Q: What does r²SCAN give for Y2HfO5 (#63)?
A: The energy of formation is -3.82 eV per atom.

Task: estimate the r²SCAN result for Ca2CuF8 (#12).
Answer: energy of formation -2.88 eV per atom

Task: estimate the r2SCAN+rVV10 result for Cs2Pd3S4 (#69).
Answer: energy of formation -0.90 eV per atom

Q: What does r2SCAN+rVV10 give for Mg3HgSe4 (#31)?
A: The energy of formation is -1.14 eV per atom.

Task: estimate the r²SCAN result for zircon-type LuPO4.
Answer: energy of formation -3.26 eV per atom
Measurements on LuPO4 (I41/amd) find a formation enthalpy of -1956 kJ/mol (powder, 298.15 K, oxide-melt solution calorimetry).

Task: estimate the r²SCAN result for BaZn2Si2O7 (#63).
Answer: energy of formation -2.68 eV per atom

Task: estimate the r²SCAN result for Ag6CrSiO8 (#141).
Answer: energy of formation -1.14 eV per atom

Q: What does r²SCAN give for D03 Fe3Si?
A: The energy of formation is -0.20 eV per atom.
In experiments on it, the formation enthalpy is -81 kJ/mol, or -0.21 eV/atom.

Q: What does r²SCAN give for Ba3Nb2O7 (I4/mmm)?
A: The energy of formation is -3.07 eV per atom.

Task: estimate the r²SCAN result for Mg2SnO4 (P4122).
Answer: energy of formation -2.51 eV per atom

Q: What does r²SCAN give for AuSiP (#160)?
A: The energy of formation is -0.24 eV per atom.

Q: What does r²SCAN give for Cs3B6H12S4Br (P63mc)?
A: The energy of formation is -0.60 eV per atom.

Task: estimate the r²SCAN result for BiTaO4 (#30).
Answer: energy of formation -2.37 eV per atom

Task: estimate the r²SCAN result for isokite (CaMg(PO4)F).
Answer: energy of formation -3.23 eV per atom

Task: estimate the r2SCAN+U result for O3-type NaCoO2.
Answer: energy of formation -1.53 eV per atom

Q: What does r²SCAN give for NaBa3TaO6 (R-3c)?
A: The energy of formation is -2.99 eV per atom.